{"compound": "TaNO", "space_group": "C2/m", "system": "Pb_Ta (next to 4 N and 2 O), 1 out of 16", "method": "r2SCAN+rVV10", "remark": "doubtful", "calculated largest eigenvalue gap in the neighborhood of the Fermi level [eV]": 1.525, "experiment": "undoped TaNO (C2/m): band gap 2.03 eV (powder, optical)"}
{"compound": "AuAgC₄N₄", "space_group": "P2/c", "system": "Se_N (site 2 of 2), 1 out of 16", "method": "HSE", "remark": "doubtful", "calculated largest eigenvalue gap in the neighborhood of the Fermi level [eV]": 1.286}
{"compound": "InGa₇P₆As₂", "space_group": "Cm", "method": "HSE", "calculated largest eigenvalue gap in the neighborhood of the Fermi level [eV]": 1.867, "calculated gap between the highest occupied and lowest unoccupied levels [eV]": 1.867}
{"compound": "Sb₆SSe₃Te₅", "space_group": "P1", "method": "HSEsol", "calculated largest eigenvalue gap in the neighborhood of the Fermi level [eV]": 0.433, "calculated gap between the highest occupied and lowest unoccupied levels [eV]": 0.433}
{"compound": "MgO8Cl2", "space_group": "P21/c", "system": "S substituting for Cl, 1 in 8", "method": "GGA-PBEsol", "calculated largest eigenvalue gap in the neighborhood of the Fermi level [eV]": 5.299, "calculated gap between the highest occupied and lowest unoccupied levels [eV]": 0.261}
{"compound": "BaAg₂SiSTe₃", "space_group": "Cm", "method": "r2SCAN0", "calculated largest eigenvalue gap in the neighborhood of the Fermi level [eV]": 2.323, "calculated gap between the highest occupied and lowest unoccupied levels [eV]": 2.323}
{"compound": "SnGe₂N₄", "space_group": "Fd3̄m", "method": "TASK", "calculated largest eigenvalue gap in the neighborhood of the Fermi level [eV]": 2.500, "calculated gap between the highest occupied and lowest unoccupied levels [eV]": 2.500}
{"compound": "Zn₃Mo₂O₉", "space_group": "P2₁/m", "system": "W_Mo (site 1 of 2), 1 out of 4", "method": "TASK", "calculated largest eigenvalue gap in the neighborhood of the Fermi level [eV]": 3.476, "calculated gap between the highest occupied and lowest unoccupied levels [eV]": 3.476}
{"compound": "Ge₃Se₂Te", "space_group": "P3m1", "system": "Br_Se (site 1 of 2), 1 out of 8", "method": "HSE", "calculated largest eigenvalue gap in the neighborhood of the Fermi level [eV]": 0.641, "calculated gap between the highest occupied and lowest unoccupied levels [eV]": 0.000}
{"compound": "KTeOF₃", "space_group": "P2₁", "system": "In_Te, 25% In doping", "method": "sX-LDA", "remark": "doubtful", "calculated largest eigenvalue gap in the neighborhood of the Fermi level [eV]": 4.301}
{"compound": "SrSnO₃", "space_group": "Imma", "system": "Mo_Sn, 1 out of 8", "method": "r2SCAN0", "remark": "doubtful", "calculated largest eigenvalue gap in the neighborhood of the Fermi level [eV]": 3.100, "experiment": "undoped SrSnO3 (Pnma): band gap 4.1 eV"}
{"compound": "HP3-SiS₂", "system": "vanadium substitutional on silicon, 1 out of 8", "method": "HSE", "calculated largest eigenvalue gap in the neighborhood of the Fermi level [eV]": 2.203, "calculated gap between the highest occupied and lowest unoccupied levels [eV]": 2.203, "net spin magnetic moment per cell [μ_B]": 1, "maximum spin magnetic moment on a single atom [μ_B]": 1.024}
{"compound": "zincblende GaN", "space_group": "F4̄3m", "method": "PBEsol+D3(BJ)", "calculated largest eigenvalue gap in the neighborhood of the Fermi level [eV]": 1.822, "calculated gap between the highest occupied and lowest unoccupied levels [eV]": 1.822, "experiment": "band gap 3.3 eV (zincblende, 0 K)"}
{"compound": "Li₃MnO₄", "space_group": "Pmn2₁", "system": "F_O (site 1 of 3), 12.5% F doping", "method": "r²SCAN", "calculated largest eigenvalue gap in the neighborhood of the Fermi level [eV]": 1.616, "calculated gap between the highest occupied and lowest unoccupied levels [eV]": 1.616}
{"compound": "Cs2BaSn2Te4", "space_group": "C2/m", "system": "neutral Cs vacancy, 27-atom cell", "method": "HSE", "calculated largest eigenvalue gap in the neighborhood of the Fermi level [eV]": 1.016, "calculated gap between the highest occupied and lowest unoccupied levels [eV]": 0.000}
{"compound": "2H-WS2", "space_group": "P63/mmc", "system": "Te substituting for W, 1 in 8", "method": "HSE06+D3(BJ)", "calculated largest eigenvalue gap in the neighborhood of the Fermi level [eV]": 0.439, "calculated gap between the highest occupied and lowest unoccupied levels [eV]": 0.127, "experiment": "undoped WS2 (P63/mmc): band gap 1.4 eV (indirect, bulk)"}
{"compound": "NaGa₅S₉", "space_group": "P1", "system": "close dopant pair", "method": "DFT-LDA", "calculated largest eigenvalue gap in the neighborhood of the Fermi level [eV]": 0.973, "calculated gap between the highest occupied and lowest unoccupied levels [eV]": 0.973}
{"compound": "Sc₃GaO₆", "space_group": "Cmc2₁", "system": "V_Ga⁰, 40-atom supercell", "method": "HSE", "calculated largest eigenvalue gap in the neighborhood of the Fermi level [eV]": 3.336, "calculated gap between the highest occupied and lowest unoccupied levels [eV]": 1.913, "net spin magnetic moment per cell [μ_B]": 3, "maximum spin magnetic moment on a single atom [μ_B]": 0.799}
{"compound": "Na2SiTeO6", "space_group": "R3", "system": "neutral Si-on-Te antisite, 40-atom cell", "method": "HSE", "calculated largest eigenvalue gap in the neighborhood of the Fermi level [eV]": 2.933, "calculated gap between the highest occupied and lowest unoccupied levels [eV]": 2.933, "net spin magnetic moment per cell [μ_B]": 2, "maximum spin magnetic moment on a single atom [μ_B]": 0.489}
{"compound": "Ti2FePtSb2", "space_group": "Fdd2", "method": "TPSSh", "calculated largest eigenvalue gap in the neighborhood of the Fermi level [eV]": 1.435, "calculated gap between the highest occupied and lowest unoccupied levels [eV]": 1.435}
{"compound": "TlHgAsS₃", "space_group": "Cmce", "system": "Cd_Tl, 25% Cd doping", "method": "HSE", "calculated largest eigenvalue gap in the neighborhood of the Fermi level [eV]": 0.268, "calculated gap between the highest occupied and lowest unoccupied levels [eV]": 0.000}
{"compound": "Sr3VSi2O8", "space_group": "P-3m1", "system": "neutral Sr vacancy (6-fold site), 42-atom cell", "method": "HSE", "remark": "doubtful", "calculated largest eigenvalue gap in the neighborhood of the Fermi level [eV]": 1.830}
{"compound": "BiSeBr", "system": "neutral Br vacancy in a sheet, 36-atom cell", "method": "HSE", "calculated largest eigenvalue gap in the neighborhood of the Fermi level [eV]": 1.296, "calculated gap between the highest occupied and lowest unoccupied levels [eV]": 0.497, "net spin magnetic moment per cell [μ_B]": 1}
{"compound": "AgGaS₂", "space_group": "Pna2₁", "system": "Sb_S (site 2 of 2), 1 out of 16", "method": "HSE", "calculated largest eigenvalue gap in the neighborhood of the Fermi level [eV]": 1.003, "calculated gap between the highest occupied and lowest unoccupied levels [eV]": 1.003, "net spin magnetic moment per cell [μ_B]": 1, "maximum spin magnetic moment on a single atom [μ_B]": 0.279, "experiment": "AgGaS2 (Pna21): band gap 2.7 eV (nanostructure, 295 K, optical absorption)"}